{"compound": "FeOCl·H2O", "space_group": "P-1, triclinic", "method": "r2SCAN+rVV10", "magnetization M [μ_B/atom]": 0.00}
{"compound": "CaMgZnAs2", "space_group": "P3m1", "method": "an optimally tuned hybrid (PBE-based)", "SR exact-exchange weight from optimal tuning [%]": 29.5, "WF spread Ω for the orbital used to tune the hybrid [Å²]": 3.36}
{"compound": "NaBa2Fe3O7", "space_group": "R3, rhombohedral", "method": "r²SCAN", "mass per unit volume [g/cm3]": 4.56, "cohesive energy [eV/atom]": 5.07}
{"compound": "Gd2HfOs6", "space_group": "R-3m, rhombohedral", "method": "r²SCAN", "calculated bandgap energy [eV]": 0.00}
{"compound": "YAlF6", "space_group": "Imma, orthorhombic", "method": "r²SCAN", "ΔHf [eV/atom]": -4.10}
{"compound": "Sr2H3Br", "space_group": "P-3m1", "method": "r2SCAN+rVV10", "calculated bandgap energy [eV]": 2.53}
{"compound": "Ag2HgI4", "space_group": "I-4", "method": "HSE", "calculated bandgap energy [eV]": 2.23, "experiment": "Ag2HgI4 (I-4): band gap = 2.45 eV (nanostructure, diffuse reflectance)"}
{"compound": "Li2CoSi3", "space_group": "P-6m2, hexagonal", "method": "r²SCAN", "ΔHf [eV/atom]": -0.17}
{"compound": "HgPtCl6", "space_group": "R-3", "method": "r2SCAN+rVV10", "compression modulus [GPa]": 40}
{"compound": "MnCl3", "space_group": "R-3m, rhombohedral", "method": "r2SCAN+rVV10", "mass per unit volume [g/cm3]": 2.37, "energy above the lowest-energy combination of other phases [meV/atom]": 127, "cohesive energy [eV/atom]": 3.14, "DOS at the Fermi level [per eV per atom]": 0.17}
{"compound": "Cs2CdCl4", "space_group": "Fddd, orthorhombic", "method": "GGA-PBE", "ΔHf [eV/atom]": -1.68, "experiment": "Cs2CdCl4 (I4/mmm): formation enthalpy = -1326 kJ/mol, or -1.963 eV/atom (powder, 298.1 K, solution calorimetry)"}
{"compound": "Rb2PdBr5", "space_group": "P4/mmm, tetragonal", "method": "r2SCAN+rVV10", "ΔHf [eV/atom]": -1.22}